Within r2SCAN, Co2C in Pnnm (-1.5% biaxial strain in the (001) plane) is found to have a lowest zone-centre optic mode frequency (negative when imaginary) of 152.8 cm^-1.
Within MACE-MPA-0 (machine-learned potential), Y₂CuZnAs₂O₂ in P4̄m2 (under biaxial strain of +1.6% in the (110) plane) is found to have a cell volume per atom of 17.0 Å3/atom.
Within WC, TiPd₇ in I4/mmm (under biaxial strain of +2.4% in the (100) plane) is found to have a mean density of states in a window of roughly ±0.2 eV centred on EF of 0.780 states/eV per atom.
Within r2SCAN+SOC, Hf2Si in I4/mcm is found to have a cell volume per atom of 18.5 Å3/atom.
Within GAM, KBaV2O6 in Fm-3m is found to have a cell volume per atom of 12.1 Å3/atom.
MgYPdCu in F-43m was studied in PET-OMAD-S (machine-learned potential), where its E_form equals -0.48 eV/atom.
When unstrained HgTe (F-43m) is measured, the band gap is 0 eV (a semimetal, at an unstated temperature). HgTe in P3221 (+2% biaxial strain in the (11-20) plane, other dimensions held) was studied in GLLB-SC, where its computed minimum vertical band gap equals 1.729 eV.
Within LDA, zinc monoselenide is found to have a birefringence Δn (ne − no) of 0.000.
Mg4TiAg in P4/mmm (on the lattice of Mg4ScAg) was studied in PBEsol, where its ⟨dNN⟩ equals 2.933 Å and its average Ti-site bond length (12 nearest neighbors) equals 3.099 Å.
Within PBEsol, SrMgAg in P4/nmm is found to have a lowest zone-centre optic mode frequency (negative when imaginary) of 70.23 cm^-1, a basal-plane resistivity due to electron-phonon scattering at 300 K of 10.76 μΩ-cm, a phonon-limited resistivity along the c axis at 300 K of 27.24 μΩ-cm, an EPC constant λ of 0.293 and a mean free path of electrons at 300 K of 11.79 nm.
LaHS₂ in P2₁/m (-3% strain applied along the [100] axis) was studied in PBEsol+D3, where its computed Eg equals 2.02 eV.
NbCdI₄ in C2/m was studied in r2SCAN+D3(BJ), where its length of lattice vector a equals 14.98 Å, its b-axis lattice constant equals 3.893 Å, its c lattice constant equals 7.759 Å, its ρ equals 5.844 g cm⁻³, its ⟨dNN⟩ equals 2.859 Å and its β angle of the conventional unit cell equals 116.5 degrees.
Within HSE06+D3, CdI2-type vanadium(II) iodide in P3̄m1 (-3% strain applied along the [11̄00] axis) is found to have a computed Eg of 3.49 eV.
Ba₂SrSeO₆ in Fm3̄m was studied in r2SCAN, where its Poisson's ratio νH in the Hill approximation equals 0.282, its longitudinal acoustic velocity (polycrystalline average) equals 5.709 km s⁻¹, its transverse elastic wave velocity in the polycrystal equals 3.144 km s⁻¹ and its θD from the mean sound velocity equals 425.4 K.
Within HSE06, ScGa2Al2N5 in R3m (-1% biaxial strain in the (0001) plane) (remark: without LO-TO splitting) is found to have a maximum zone-center phonon frequency (no LO-TO splitting) of 825 cm^-1.
Within r2SCAN, ordered MgS₀.₅Se₀.₅ in R3̄m (+1% (0001) biaxial strain, out-of-plane dimension fixed) is found to have a ⟨dNN⟩ of 2.666 Å, a min. Mg–1NN distance of 2.650 Å and a largest Mg–ligand distance in the first coordination shell of 2.716 Å.
Ca2La4CoNi3 in Cm (+2% biaxial strain in the (001) plane, other dimensions held) was studied in HSE06, where its mean density of states in a window of roughly ±0.2 eV centred on EF equals 0.698 states/eV per atom, its E_strain equals 6.912 meV/atom and its average in-plane stress (σxx + σyy)/2 (tensile > 0) equals 1.962 GPa.
Within PBEsol, ZrRu₂Si in Fm3̄m (-3% strain applied along the [001] axis) is found to have an E_strain of 15.32 meV/atom and a uniaxial stress (+ tensile, − compressive) of -11.42 GPa.
Fr₂CsRbPt₂H₄ in Amm2 was studied in PBEsol, where its incompressibility equals 16 GPa.
Within SevenNet-0 (machine-learned potential), BaVNiAs2 in I-4m2 (on the lattice of BaVNiP2) (remark: without LO-TO splitting) is found to have a maximum zone-center phonon frequency (no LO-TO splitting) of 254 cm^-1.
RbNaMg₂As₂ in P4mm (fixed KNaMg₂As₂ cell) was studied in r2SCAN, where its lowest zone-centre optic mode frequency (negative when imaginary) equals 85.35 cm^-1, its average ε∞ equals 6.367 and its static refractive index n(0) averaged over directions equals 2.523.
Measurements on In2O3 (Ia-3) find an optical gap of 3.75 eV (undoped). In2O3 in R3m was studied in LDA, where its computed minimum vertical band gap equals 0.883 eV.
CuAgB₂Se₄ in P1̄ was studied in optB88-vdW (remark: doubtful: it includes the strain energy of another functional's geometry), where its E_form equals -0.07 eV/atom.
ZrNbSb in I4/mmm was studied in LDA, where its mean density of states in a window of roughly ±0.2 eV centred on EF equals 0.582 states/eV per atom.
Within PET-OMAD-S (machine-learned potential), Sc4SiSe3 in I4/mmm (-2% uniaxial strain along [100]) is found to have a cell volume per atom of 19.4 Å3/atom.
Ca₂ZnPtN in P4/mmm was studied in r2SCAN, where its incompressibility equals 81 GPa.
Ti₃CuN₂ in P6₃/mmc was studied in r2SCAN, where its E_form equals -1.31 eV/atom.
Within HISS+SOC, Au3Ga2 in P-3m1 is found to have a mean density of states in a window of roughly ±0.2 eV centred on EF of 0.221 states/eV per atom.
SnGe₃S₂Se₂ in R3m (under biaxial strain of -1.5% in the (0001) plane) was studied in PBEsol, where its E_strain equals 3.074 meV/atom and its average in-plane stress (σxx + σyy)/2 (tensile > 0) equals -1.518 GPa.
As measured, Ir (Fm-3m) has a volume of 14.15 Å³/atom (diffraction). Ir in Cmcm was studied in PBEsol, where its cell volume per atom equals 14.1 Å3/atom.
Within DSH, InGa₂AlP₄ in I4̄ is found to have a computed minimum vertical band gap of 2.463 eV.
Within HSE06, disilicon dinitride oxide in Cmc2₁ (+4.5% (001) biaxial strain, out-of-plane dimension fixed) is found to have a computed Eg of 5.81 eV.